Computed values

HSEsol gives Ni2HfSi2 [Fmmm] a V/N of 13.1 Å^3/atom.

DFT (r2SCAN) predicts that RuTa2Ti [Immm] has a V/N of 16.3 Å^3/atom.

PET-OMAD-S (machine-learned potential) predicts that WTa2B6 [R-3m] has a V/N of 8.9 Å^3/atom.

hybrid DFT (HSE06) predicts that Al2PSb [P3m1] (+3% biaxial strain in the (0001) plane) has a V/N of 25.8 Å^3/atom.

DFT (r2SCAN) predicts that AgTiB [Cmcm] (+2.4% biaxial strain in the (100) plane) has a V/N of 12.9 Å^3/atom.

PET-OMAD-S (machine-learned potential) gives Ti8Al2BiSb [P-1] a V/N of 17.3 Å^3/atom.

hybrid DFT (HSE06) gives ZnPtHfMg [F-43m] (-0.75% biaxial strain in the (001) plane) a V/N of 16.9 Å^3/atom.

DFT-PBEsol gives OsFrF6 [R-3m] a V/N of 19.7 Å^3/atom.

PET-OMat-S (machine-learned potential) predicts that SbAl3P4 [P3m1] has a V/N of 23.1 Å^3/atom.

DFT (LDA) gives SnPb2STe2 [P3m1] (at 6 GPa) a V/N of 26.3 Å^3/atom.

DFT-PBEsol gives TaSi [Pnma] (-0.5% uniaxial strain along [001]) a V/N of 15.0 Å^3/atom.

hybrid DFT (HSE06) predicts that SnZn2O4 [I-42d] has a V/N of 13.3 Å^3/atom.

In the lab, unstrained RhIn (Pm-3m) shows a volume of 16.32 Å³/atom (diffraction). hybrid DFT (HSE06) predicts that CsCl-type RhIn [Pm-3m] (-3% biaxial strain in the (001) plane) has a V/N of 16.3 Å^3/atom.

DFT (r2SCAN) predicts that Al4ScN5 [I-4m2] (-1.5% uniaxial strain along [100]) has a V/N of 11.1 Å^3/atom.

vdW-DF3-opt2 predicts that Hg3Ti2Hf [P4/mmm] has a V/N of 19.1 Å^3/atom.

SevenNet-l3i5+D3(BJ) (machine-learned potential) gives CsRbAs2F8 [C2] a V/N of 20.2 Å^3/atom.

DFT (r2SCAN) predicts that MnAg2SbS4 [I-42m] has a V/N of 24.0 Å^3/atom.

DFT-PBEsol gives Be4CdS2Se3 [Imm2] (+1.5% uniaxial strain along [010]) a V/N of 17.7 Å^3/atom.

hybrid DFT (HSE06) predicts that HgCd3S3Se [Amm2] has a V/N of 26.4 Å^3/atom.

PET-OMat-S (machine-learned potential) predicts that AgScS2 [P-421m] has a V/N of 19.4 Å^3/atom.

DFT-PBEsol gives FeZn5V2 [C222] (remark: doubtful: two programs disagree under PBEsol) a V/N of 13.0 Å^3/atom.

hybrid DFT (HSE06) predicts that Cd2PbRb2S4 [C2/m] has a V/N of 29.0 Å^3/atom.

DFT-PBEsol gives BaZn2Si2 [P-3m1] a V/N of 22.7 Å^3/atom.

DFT-PBEsol predicts that Ni2FeSe4 [C2/m] (remark: doubtful: it relaxed to a cell whose proportions differ from the given one's by over 8%) has a V/N of 15.6 Å^3/atom.